First-principles data

With r²SCAN, we obtain for ordered Mg0.5Zn0.5S0.25Te0.75 in Pmm2, #25 a volume of 28.4 Å³ per atom. Calculations on Sr2CuZnO4 in P4/mmm, #123 with r²SCAN yield a volume of 15.8 Å³ per atom. Calculations on TaRu5Si4 in P4/mmm, #123 (at 4 GPa) with SCAN+rVV10 yield a volume of 12.6 Å³ per atom. Experimentally, Ni2Si (P63/mmc) has a volume of 10.22 Å³/atom (diffraction). With r2SCAN+rVV10, we obtain for Ni2Si in Pmmn a volume of 10.7 Å³ per atom. With WC, we obtain for RuAu in Fddd a volume of 15.2 Å³ per atom. With EAM (force field), we obtain for CoPdNi4 in Cmmm, #65 (+2.25% biaxial strain in the (001) plane) a volume of 11.8 Å³ per atom. Calculations on GeSi3C3Sn in Cm, #8 (-0.5% biaxial strain in the (010) plane) with r²SCAN yield a volume of 13.7 Å³ per atom. Calculations on half-Heusler ZrRuTe (+0.8% uniaxial strain along [111]) with LDA yield a volume of 20.1 Å³ per atom.